First-principles data

formula	symmetry	system	method	result	lab value
hexagonal Hf2B2N	P-6m2, no. 187	-	r²SCAN	formation energy per atom -1.25 eV per atom	-
tetragonal ZrNb8	I4/mmm, no. 139	-	r²SCAN	mass per unit volume 8.29 g/cm^3; formation energy with respect to competing phases 35 meV per atom; cohesive energy 6.31 eV per atom; total DOS at the Fermi energy 1.49 per eV per atom	-
tetragonal KPbTiTaO6	P4/mmm, no. 123	-	r²SCAN	formation energy per atom -2.72 eV per atom	-
orthorhombic aluminum arsenate	Cmcm, no. 63	-	r²SCAN	incompressibility 119 GPa	AlAsO4 (low-quartz type, P3121): bulk modulus = 36 GPa (single crystal, single-crystal X-ray diffraction in diamond-anvil cell)
Ni4Ru2Rh	I4/mmm	-	Meep, on r²SCAN	wire-grid polarizer extinction ratio at 365 nm 31.3 dB; WGP transmittance at 365 nm 77 %	-
tetragonal RbAuAl2Te4	I41/acd, no. 142	-	r²SCAN	atomic volume 35.7 Å³/atom	-
Cs4Al3Ti4BO16	I-42m	(112) surface	r²SCAN	specific surface energy 0.82 J/m2	-
hexagonal MgTi2WN4	P63/mmc, no. 194	-	r²SCAN	largest site-resolved magnetic moment 0.46 Bohr magnetons; magnetisation μ0M 0.00 T; magnitude of the spin polarization at the Fermi level 0.00 %; energy of the lowest non-ferromagnetic order relative to the ferromagnetic state -11 meV per magnetic atom	-
tetragonal AgGaSi2As4	I-42m, no. 121	temperature: 300, grain: 50	Boltzmann equation in PET-MAD, on a structure that the potential relaxed and DFT didn't	mean LTC in 50 nm grains at 300 K from Boltzmann transport calculations using a machine-learned force field 3.15 W m-1 K-1	-
tetragonal tellurium dioxide	P42/mnm, no. 136	-	r²SCAN	mass per unit volume 6.10 g/cm^3; formation energy with respect to competing phases 338 meV per atom; cohesive energy 3.37 eV per atom; total DOS at the Fermi energy 0.03 per eV per atom	TeO2 (P41212): cohesive energy = 241.8 kcal/mol, or 3.495 eV per atom; TeO2 (paratellurite, P41212): density = 6 g/cm³ (293 K)
monoclinic CsGe2I5	C2/m, no. 12	-	r²SCAN+rVV10	lowest optical phonon frequency 25 cm-1; highest phonon frequency at Γ with the non-analytical term correction 195 cm-1; vibrational frequency of cesium moving in phase with its own copies 38 cm-1	-
rhombohedral magnesium polonide	R-3m, no. 166	-	r²SCAN	incompressibility 44 GPa	-
orthorhombic nickel dioxide	Pnma, no. 62	-	Meep, on r²SCAN with the gap of HSE06	wire-grid polarizer extinction ratio at 365 nm 23.7 dB; WGP transmittance at 365 nm 64 %	-
orthorhombic Rb3CuO2F2	Pmma, no. 51	-	the Bethe-Salpeter equation (on r²SCAN's bands)	BSE binding energy of the lowest singlet exciton 2.353 eV; singlet–triplet energy gap ΔEST 599.5 meV; f_osc (first bright exciton, optimal polarization) 11.5 per nm³; first bright exciton's total oscillator strength 3.82 per nm³; offset above S1 of the lowest singlet exciton that is not optically dark 620 meV; energy separation from S1 to the first bright excitonic state 1229 meV	-
monoclinic HfTeS	C2/m, no. 12	-	r²SCAN+rVV10	formation energy per atom -1.38 eV per atom	-
BiTe	P-3m1	-	r²SCAN+rVV10	total magnetic moment per atom 0.00 Bohr magnetons per atom	-